GGA-PBE run on TiMoC(11-20) slab (P3m1), 4.5 Å thick film finished: DOS near EF (about ±0.2 eV) = 0.846 states/eV per atom
LDA run on wurtzite ZnSe, As substitutional on Se (AsSe), +2% (0001) epitaxial strain, dopant fraction 1/18 (remark: doubtful) finished: total spin moment ms of the cell = 0.001 μ_B, largest on-site spin moment = 0.000 μ_B
PET-OMat-S (machine-learned potential) run on YTiCdSi2 (P3m1) finished: excess enthalpy over a mechanical mixture of P-3m1 YTi2Si2 and P-3m1 YCd2Si2 = -31.56 meV per atom
vdW-DF-cx run on CuAl3 (C2/m), neutral Al on the Cu site (AlCu), copper-rich, 48 atoms/cell (remark: doubtful: it includes the strain energy of another functional's geometry) finished: defect formation energy = 0.30 eV
GLLB-SC run on SnGeSSe (Pmc21), sheet, 1 layer finished: CBM effective mass = 0.55 m_e
PBE0 run on Sr2ZrTiO6 (I4/m), neutral missing Sr atom (VSr), supercell size: 40 atoms finished: computed energy gap between occupied and unoccupied states = 0.000 eV, total spin moment ms of the cell = 2 μ_B, largest on-site spin moment = 0.134 μ_B
GGA-PBEsol run on LaYO3(11-20) slab (P3m1), 3.8 Å thick film finished: E_surf = 1.02 J/m2
r²SCAN+D3(BJ) run on GaTe (R3m), sheet, 4 layers (remark: doubtful: it includes the strain energy of another functional's geometry) finished: energy of cleavage = 0.24 J/m2
r²SCAN run on V2MnFe(110) slab (P4/mmm), 6.0 Å thick film (remark: doubtful) finished: WF = 4.51 eV
GGA-PBEsol run on SnGe3 (P3m1) finished: computed band-gap energy = 0.00 eV
GGA-PBEsol run on L12 TiPt3(111) slab, 9.0 Å thick film finished: WF = 5.37 eV [experimental value: work function 5.02 eV (single crystal, (111) face, ultraviolet photoelectron spectroscopy)]
GGA-PBE run on ZrTiSi2(010) slab (Pmc21), 5.1 Å thick film finished: DOS near EF (about ±0.2 eV) = 1.185 states/eV per atom